Calculated properties

Bi2S3 (C2/m) / PBE+D3(BJ) / calculated band-gap energy: 1.12 eV [experimental value: Bi2S3 (Pnma): band gap 1.3 eV (direct)]
lithium niobite (P63/mmc), under 1.5 GPa / HSE06@PBE / calculated band-gap energy: 2.42 eV
ordered WS0.75Se1.25 (Pm), +1.2% shear, axes [010] and [001] / r2SCANh / calculated band-gap energy: 1.39 eV
hafnium oxide (Pca21) / DFT (PBEsol) / calculated band-gap energy: 4.29 eV [experimental value: HfO2 (phase not stated): band gap 5.8 eV]
Cu5Ni (C2/m) / WC / calculated band-gap energy: 0.00 eV
As5Ga7P2 (R3m), cell parameters taken from In7P2As5 / HSE06 hybrid DFT / calculated band-gap energy: 0.00 eV
ordered HgS0.2Se0.8 (R3m), ε_[0001] = +1%, uniaxial / r2SCAN meta-GGA / calculated band-gap energy: 0.00 eV
bismuth dioxide (I41/amd) / r2SCAN meta-GGA / calculated band-gap energy: 0.00 eV [experimental value: BiO2 (C2/c): band gap 2.0 eV (powder)]
As2BiCd3N (P-6m2), under 4.5 GPa / PW91 / calculated band-gap energy: 0.00 eV
HfNb2O9Pb3 (Cmmm), (001) biaxial strain, ε = -1.2% / r2SCAN meta-GGA / calculated band-gap energy: 0.00 eV
orthorhombic lead chloride, (001) biaxial strain, ε = +3% / PBE0@PBE / calculated band-gap energy: 5.42 eV [experimental value: unstrained PbCl2 (orthorhombic, Pnma): band gap 4.86 eV (5 K, from n=1 and n=2 excitons, assumed hydrogenic, exciton series)]
ordered Zr0.25Ti0.75Si (P21/m), ε_[010] = +0.75%, uniaxial / r2SCAN meta-GGA / calculated band-gap energy: 0.00 eV